Computed values

crystal  space group  system  measured  theory  calculated band gap [eV]
Cu₅Sb  -  (010) film, ~8 Å thick, outermost Sb replaced by As  -  HSE06  0.00
BaSr₂Zn(110) surface  P4/mmm  8.4 Å slab  -  r2SCAN+SOC  0.00
K₂SCl₆(110) surface  C2/m  11.1 Å slab  -  PBEsol  2.17
ordered Ga₀.₂₅Al₀.₇₅P₀.₅Sb₀.₅(010) surface  Cm  10.3 Å slab  -  PBEsol  0.68
LiTiTe2  P-3m1  -  -  BEEF-vdW  0.00
BaRhGe₃  I4mm  -  -  HSE06  0.00
MgAg₂SiTe₄(100) surface  I-42m  15.7 Å slab  -  SCAN  0.82
Pd3InSn  C2/m  (100) surface, 9.7 Å film  -  HSE06  0.00
Ca₂TeCl₂  P-3m1  -  -  SCAN  3.05
Sr₂TiPtO₆(100) surface  I4/m  5.5 Å slab  -  HISS  2.96
RhNiCuGa  F-43m  (110) surface, 8.2 Å film  -  HSE06  0.00
Ti₃Se₄  C2/m  -  band gap = 0 eV (metallic, no gap)  optB88-vdW  0.00
TaMoC₂  P2  -  -  LDA  0.00
Ca₄LaSe₅(110) surface  I4/mmm  8.9 Å slab  -  HISS  0.00
BaAgSF  P4/nmm  -  -  BEEF-vdW  1.64
Pb2CdS3  Immm  (001) surface, 18.2 Å film  -  HSE06  1.16
AgCd₂GaSe₄(100) surface  I-42m  15.0 Å slab  bulk AgCd2GaSe4 (phase not stated): band gap = 1.7 eV (293 K, approximate value)  HISS  1.95
ordered Al₀.₈In₀.₂P₀.₄Sb₀.₆  Imm2  -  -  LDA  0.72
Rb₂NaRhCl₆(10-10) surface  P-3m1  12.0 Å slab  -  PBEsol+DMFT  2.10
V₈Sn(101) surface  I4/mmm  8.6 Å slab  -  HSE06  0.00
Ba₆Mg₂In(100) surface  Fmmm  6.1 Å slab  -  HSE06  0.00
Pt₄AgCu₅(101) surface  P4/mmm  5.4 Å slab  -  HISS  0.00
Na2HgF4  C2/m  (010) surface, 8.5 Å film  -  PBEsol  2.23
MnPd₄Cu₄(100) surface  I4/mmm  7.9 Å slab  -  HISS  0.00